DFT results

At the PET-OMAD-S (machine-learned potential) level, InGaAl2P4 (P-42m) (+2.4% uniaxial strain along [001]) (remark: without LO-TO splitting) shows a highest phonon wavenumber at q = 0 (without LO–TO splitting) of 410 cm-1.
At the HSE06+D3(BJ) level, Ti$_{2}$Sn$_{3}$S$_{10}$ (P$\bar{3}$m1) (remark: without LO-TO splitting) shows a highest phonon wavenumber at q = 0 (without LO–TO splitting) of 398 cm-1.
According to r²SCAN, α-ZnP$_{2}$ (remark: without LO-TO splitting) has a highest phonon wavenumber at q = 0 (without LO–TO splitting) of 481 cm-1.
At the GGA-PBEsol level, NaZn$_{2}$GaO$_{4}$ (I$\bar{4}$2m) ((110)-plane biaxial strain: +1%) (remark: without LO-TO splitting) shows a highest phonon wavenumber at q = 0 (without LO–TO splitting) of 626 cm-1.
At the PET-OMat-S (machine-learned potential) level, GaBP$_{2}$ (P3m1) (remark: without LO-TO splitting) shows a highest phonon wavenumber at q = 0 (without LO–TO splitting) of 716 cm-1.
At the GGA-PBEsol level, Zr$_{4}$C$_{2}$AsSe (P$\bar{6}$m2) (remark: without LO-TO splitting) shows a highest phonon wavenumber at q = 0 (without LO–TO splitting) of 544 cm-1.
At the GGA-PBEsol level, Y$_{6}$C$_{2}$NO$_{3}$ (C2/m) (remark: without LO-TO splitting) shows a highest phonon wavenumber at q = 0 (without LO–TO splitting) of 555 cm-1.
According to r2SCAN+D3(BJ), TaWMo2S8 (P3m1) (+0.5% biaxial strain in the (0001) plane) (remark: without LO-TO splitting) has a highest phonon wavenumber at q = 0 (without LO–TO splitting) of 462 cm-1.
According to r²SCAN, ordered Cd$_{0.75}$Zn$_{0.25}$Se (Amm2) (strained +2.4% in shear between [010] and [100]) (remark: without LO-TO splitting) has a highest phonon wavenumber at q = 0 (without LO–TO splitting) of 195 cm-1.
At the PET-OMat-S (machine-learned potential) level, Y$_{2}$In$_{2}$Se (R$\bar{3}$m) (remark: without LO-TO splitting) shows a highest phonon wavenumber at q = 0 (without LO–TO splitting) of 191 cm-1.
According to PET-MAD-S 1.6 (machine-learned potential), Be$_{2}$CdSSe$_{2}$ (Cmc2$_{1}$) (remark: without LO-TO splitting) has a highest phonon wavenumber at q = 0 (without LO–TO splitting) of 539 cm-1.
At the HSE level, LaIrPt (Imma) (remark: without LO-TO splitting) shows a highest phonon wavenumber at q = 0 (without LO–TO splitting) of 204 cm-1.
According to PET-OMat-S (machine-learned potential), HfTa$_{2}$MoO$_{6}$ (R3) (remark: without LO-TO splitting) has a highest phonon wavenumber at q = 0 (without LO–TO splitting) of 563 cm-1.
According to rVV10, PdTeO$_{3}$ (P2$_{1}$/m) (remark: without LO-TO splitting) has a highest phonon wavenumber at q = 0 (without LO–TO splitting) of 618 cm-1.
At the SevenNet-0 (machine-learned potential) level, Th$_{2}$NBiO (P3m1) (remark: without LO-TO splitting) shows a highest phonon wavenumber at q = 0 (without LO–TO splitting) of 448 cm-1.
According to PET-OMAD-S+D3(BJ) (machine-learned potential), dry ice (CO$_{2}$) (at 6 GPa) (remark: without LO-TO splitting) has a highest phonon wavenumber at q = 0 (without LO–TO splitting) of 2400 cm-1. Experimentally, CO2 (alpha-CO2 (cubic), Pa-3) has a highest zone-centre phonon of 2344 cm⁻¹ (film, 65 K, infrared transmission spectroscopy).
At the SevenNet-0 (machine-learned potential) level, Y4GaN5 (Immm) (remark: without LO-TO splitting) shows a highest phonon wavenumber at q = 0 (without LO–TO splitting) of 548 cm-1.
At the r²SCAN level, ZnSe (uniaxial strain ∥ [001]: +3%) (remark: without LO-TO splitting) shows a highest phonon wavenumber at q = 0 (without LO–TO splitting) of 203 cm-1. When unstrained ZnSe (zinc blende, F-43m) is measured, the highest zone-centre phonon is 205 cm⁻¹ (powder, 300 K, Raman scattering).
According to rVV10, Mo$_{2}$PdTe$_{3}$Se$_{3}$ (R3) (remark: doubtful; without LO-TO splitting) has a highest phonon wavenumber at q = 0 (without LO–TO splitting) of 205 cm-1.
At the PET-OMAD-S (machine-learned potential) level, MgHg$_{2}$ZnTe$_{4}$ (R3m) (remark: without LO-TO splitting) shows a highest phonon wavenumber at q = 0 (without LO–TO splitting) of 259 cm-1.
According to GGA-PBEsol, CdInGaSe$_{2}$Te$_{2}$ (C2) (at 2 GPa) (remark: without LO-TO splitting) has a highest phonon wavenumber at q = 0 (without LO–TO splitting) of 242 cm-1.
At the r²SCAN level, ordered ZnS$_{0.5}$Te$_{0.5}$ (P3m1) ((11$\bar{2}$0)-plane biaxial strain: -2.4%) (remark: without LO-TO splitting) shows a highest phonon wavenumber at q = 0 (without LO–TO splitting) of 342 cm-1.
At the GGA-PBEsol level, ScInAl$_{2}$N$_{4}$ (R$\bar{3}$m) (at 5 GPa) (remark: without LO-TO splitting) shows a highest phonon wavenumber at q = 0 (without LO–TO splitting) of 736 cm-1.
At the GGA-PBEsol level, In$_{3}$PSb$_{2}$ (P3m1) (remark: without LO-TO splitting) shows a highest phonon wavenumber at q = 0 (without LO–TO splitting) of 292 cm-1.